DFT-r2SCAN gives a thin film exposing the (11-20) face of RbCrVCl6 (about 9 Å thick, with F for the outermost Cl) a net magnetization of 0.67 μB per atom.
HSE06+D3(BJ) gives a free-standing 2D crystal of NpSeO5 (P21/m) (2 layers) a net magnetization of 0.14 μB per atom.
rVV10 gives ordered MoBr3.5Cl0.5 (Cm) a net magnetization of 0.20 μB per atom.
DFT-PBEsol gives the (100) surface of MnBiS2Br (C2/m) (18.7 Å film) (remark: not the ground state) a net magnetization of 0.98 μB per atom.
DFT-r2SCAN predicts that the (11-20) surface of Ni3CuAl3 (R3m) (4.0 Å film) has a net magnetization of 0.27 μB per atom.
DFT-PBEsol gives the (100) surface of Fe2Co5Si (Pbam) (7.2 Å film) a net magnetization of 1.46 μB per atom.
DFT-r2SCAN gives MnFe3PtNi3 (P4mm) a net magnetization of 1.92 μB per atom.
r2SCAN+rVV10 gives the (010) surface of Fe2PtNi4 (Cm) (3.9 Å film) a net magnetization of 1.43 μB per atom.
DFT-r2SCAN gives the (10-10) surface of BaCrS3 (P63/mmc) (11.4 Å film) a net magnetization of 0.40 μB per atom.
DFT-PBEsol gives the (10-10) surface of GdLa2O3 (P-3m1) (12.2 Å film) a net magnetization of 1.16 μB per atom.
DFT-PBEsol predicts that the (10-10) surface of Fe3As (P63/mmc) (4.3 Å film) has a net magnetization of 1.66 μB per atom.
r2SCAN+rVV10 gives the (100) surface of SrFeRhAs2 (I-4m2) (4.0 Å film) a net magnetization of 0.55 μB per atom.
DFT-PBEsol gives Fe2Ni3 (C2/m) a net magnetization of 1.42 μB per atom. Experiment gives Fe0.4Ni0.6 (alloy, Fm-3m) a saturation moment per atom of 1.5 μB (magnetisation).
r2SCAN+rVV10 gives YFe6Si6 (P6/mmm) a net magnetization of 0.93 μB per atom.
DFT-PBEsol gives a thin film exposing the (0001) face of TaCo2Ni (about 12 Å thick (on the ordered crystal's own axes), with Ir for the outermost Co) a net magnetization of 0.07 μB per atom.
HSE12s predicts that a thin film exposing the (100) face of Ti2In5 (about 10 Å thick, with Ga for the outermost In) has a net magnetization of 0.36 μB per atom.
optB86b-vdW gives a free-standing 2D crystal of Mn2Ga2Se5 (P-3m1) (2 layers) (remark: not the ground state) a net magnetization of 1.05 μB per atom.
DFT-PBEsol predicts that the (110) surface of K2NiO2 (I4/mmm) (8.3 Å film) has a net magnetization of 0.40 μB per atom.
DFT-HSE06 predicts that FeCo4 (I4/m) has a net magnetization of 2.21 μB per atom. In the lab, Fe0.2Co0.8 (alloy) shows a saturation moment per atom of 1.95 μB.
DFT-r2SCAN predicts that a thin film exposing the (010) face of Ni5Al (about 11 Å thick ({110} on the underlying cubic axes), with Cu for the outermost Ni) has a net magnetization of 0.19 μB per atom.
DFT-HSE06 gives Fe3Ni (R-3m) a net magnetization of 2.40 μB per atom.
optB86b-vdW+SOC gives the (100) surface of Mn5Ge (Cmmm) (3.7 Å film) (remark: doubtful) a net magnetization of 1.22 μB per atom.
DFT-HSE06 predicts that a thin film exposing the (001) face of NiCu3 (about 13 Å thick ({10-10} on the underlying hexagonal axes), with Fe for the outermost Cu) has a net magnetization of 0.64 μB per atom.
DFT-r2SCAN predicts that the (10-10) surface of V2CrB6 (P6/mmm) (8.9 Å film) has a net magnetization of 0.13 μB per atom.
DFT-PBEsol gives Rh2Ni3 (Immm) a net magnetization of 0.30 μB per atom.
DFT-PBEsol predicts that Ti5Co4Al (P4/mmm) (remark: doubtful) has a net magnetization of 0.21 μB per atom.
DFT-PBEsol predicts that Mn4AlZn3 (Im-3m) has a net magnetization of 1.27 μB per atom.
rVV10 gives Cr2PdTe6 (P-31m) a net magnetization of 0.56 μB per atom.
HISS predicts that CoNiCu (P4mm) has a net magnetization of 0.89 μB per atom.
DFT-PBEsol predicts that the (11-20) surface of NaNdSe2 (R-3m) (8.4 Å film) has a net magnetization of 0.75 μB per atom.
DFT-r2SCAN gives the (001) surface of LaFeAl4 (Pmma) (6.9 Å film) a net magnetization of 0.37 μB per atom.
DFT-HSE06 predicts that a thin film exposing the (001) face of BaY3Ru (about 13 Å thick (on the ordered crystal's own axes), with Ca for the outermost Ba) has a net magnetization of 0.10 μB per atom.